First-principles data

MACE-MPA-0 (machine-learned potential) run on EuSrTi2O6 (I-42m), +1% biaxial strain in the (100) plane finished: strain-induced change in total energy = 2.565 meV per atom, mean in-plane stress (negative in compression) = 3.314 GPa
PBE run on GeN4Si2 (Pm), +2.4% biaxial strain in the (100) plane finished: maximum distance from N to its first-shell neighbors = 1.869 Å, (100) out-of-plane strain = -1.800 %
PBEsol run on GeHfO4 (Cmmm), -0.8% biaxial strain in the (010) plane finished: strain-induced change in total energy = 3.276 meV per atom, mean in-plane stress (negative in compression) = -5.615 GPa
r2SCAN run on Ba2ScTaO6 (P4/mmm), -1.2% biaxial strain in the (001) plane finished: V/N = 13.8 Å³ per atom
rSCAN run on Ag2AlInTe4 (I-4), +1.6% biaxial strain in the (001) plane finished: calculated lowest direct band-gap energy E_dir = 0.985 eV
PBE run on Ge5Si4Zr (Imm2) finished: calculated bandgap energy = 0.00 eV
LDA run on fcc Au finished: V/N = 16.5 Å³ per atom; vs lab value: volume 16.88 Å³/atom (293 K, diffraction)
PBEsol run on In3GaAl2N6 (P3m1), -1% uniaxial strain along [0001] (remark: doubtful: the gap is so narrow that the bands may be inverted) finished: electron effective mass = 0.10 m_e
LDA run on zinc sulfide (ZnS) (P63/mmc) (remark: doubtful: it includes the strain energy of another functional's geometry) finished: E − E(Cm) = 298.2 meV per atom
PBE run on KSbSe2 (P2/c) finished: V/N = 34.6 Å³ per atom; vs lab value: KSbSe2 (P-1): volume 30.48 Å³/atom (diffraction)
GW (G0W0 from PBE) run on rocksalt ClNa finished: calculated lowest direct band-gap energy E_dir = 8.184 eV; vs lab value: band gap 8.8 eV (cubic)
PBE run on zirconium tungsten molybdenum nitride (ZrWMo2N4) (P-3m1), -1.5% biaxial strain in the (11-20) plane, other dimensions held (remark: doubtful: the k-mesh, or the interpolation on it, may be too coarse) finished: D(E) averaged from about 0.2 eV below to about 0.2 eV above E_F = 0.380 states/eV per atom
AM05 run on HfZrO4 (R-3m), at 1.5 GPa finished: V/N = 10.7 Å³ per atom
r2SCAN run on cadmium gallium sulfide (CdGa2S4) (Fd-3m), +2.4% uniaxial strain along [001] finished: calculated lowest direct band-gap energy E_dir = 2.039 eV; vs lab value: unstrained CdGa2S4 (thiogallate, I-4): smallest direct gap 3.25 eV (300 K, forbidden transition, optical)
MEAM (force field) run on Pd (Fd-3m) finished: V/N = 16.1 Å³ per atom; vs lab value: Pd (Fm-3m): volume 14.71 Å³/atom (diffraction)
PBEsol run on Ta2MoGa (Fm-3m) finished: density ρ = 13.41 g cm⁻³, nearest-neighbor distance averaged over all atoms = 2.768 Å, unit-cell edge length a = 6.393 Å, mean bond length between the Ga site and its 8 nearest neighbours = 2.768 Å
PBEsol run on γ-AgI, started as I-4m2 finished: density ρ = 5.816 g cm⁻³, nearest-neighbor distance averaged over all atoms = 2.792 Å, unit-cell edge length a = 6.448 Å, minimum Ag–neighbor distance d_min = 2.792 Å; vs lab value: density 5.67 g/cm³ (miersite, calculated from X-ray cell), a = 6.504 Å (miersite, zincblende)
PBE+D3(BJ) run on In2SSe (P63mc), at 4 GPa finished: V/N = 25.2 Å³ per atom
LDA run on zinc-blende InP (F-43m) (remark: without LO-TO splitting) finished: highest Γ-point phonon frequency = 302 cm⁻¹; vs lab value: highest zone-centre phonon 304 cm⁻¹ (at room temperature, by Raman scattering, on a single crystal)
PET-OMAD-S (machine-learned potential) run on tungsten molybdenum oxide (W2MoO9) (Cmmm), -2.4% uniaxial strain along [010] finished: strain-induced change in total energy = 9.458 meV per atom, applied uniaxial stress (σ > 0 for tension) = -8.424 GPa
r2SCAN+SOC run on CaF2-type Ga2Pt finished: D(E) averaged from about 0.2 eV below to about 0.2 eV above E_F = 0.353 states/eV per atom, ⟨v_F⟩ = 10.88 10⁵ m/s
PBE run on CdLi2S4Si (I-4), -1% uniaxial strain along [001] finished: softest optical mode frequency at q = 0 (negative if unstable) = 87.71 cm⁻¹, mean clamped-ion dielectric constant = 4.624
r2SCAN+D3(BJ) run on AlAuIN (R3m) finished: D(E) averaged from about 0.2 eV below to about 0.2 eV above E_F = 0.284 states/eV per atom, ⟨v_F⟩ = 7.294 10⁵ m/s
PBE run on hafnium niobium nitride (Hf2NbN3) (P-3m1) finished: ρ_0λ along c = 9.833 10⁻¹⁶ Ω m²
PBEsol run on Al3B3N8Y2 (Pm) finished: direction-averaged hole mass m_h (harmonic mean) = 1.467 m_e
SevenNet-l3i5 (machine-learned potential) run on strontium lead tantalum oxide (SrPbTa2O6) (Fm-3m) finished: K_0 = 181 GPa
SevenNet-l3i5+D3(BJ) (machine-learned potential) run on MgZn3Te4 (P3m1) finished: V/N = 29.6 Å³ per atom
GFN1-xTB (tight binding) run on AlB5As6 (P-62m) (remark: without LO-TO splitting) finished: highest Γ-point phonon frequency = 889 cm⁻¹
PBEsol run on AsGa4P2Sb (I-4), +0.8% biaxial strain in the (110) plane finished: electron effective mass = 0.06 m_e
PBEsol run on AlAsPSb (Pmm2) finished: enthalpy of formation = -0.05 eV/atom
PBEsol run on iron bromide (FeBr2), 2D sheet finished: nearest-neighbor distance averaged over all atoms = 2.572 Å, thickness between the outermost atoms = 2.992 Å, unit-cell edge length a = 3.623 Å, mean bond length between the Fe site and its 6 nearest neighbours = 2.572 Å
PBEsol run on RhBi2 (P21/c) finished: D(E) averaged from about 0.4 eV below to about 0.4 eV above E_F = 0.351 states/eV per atom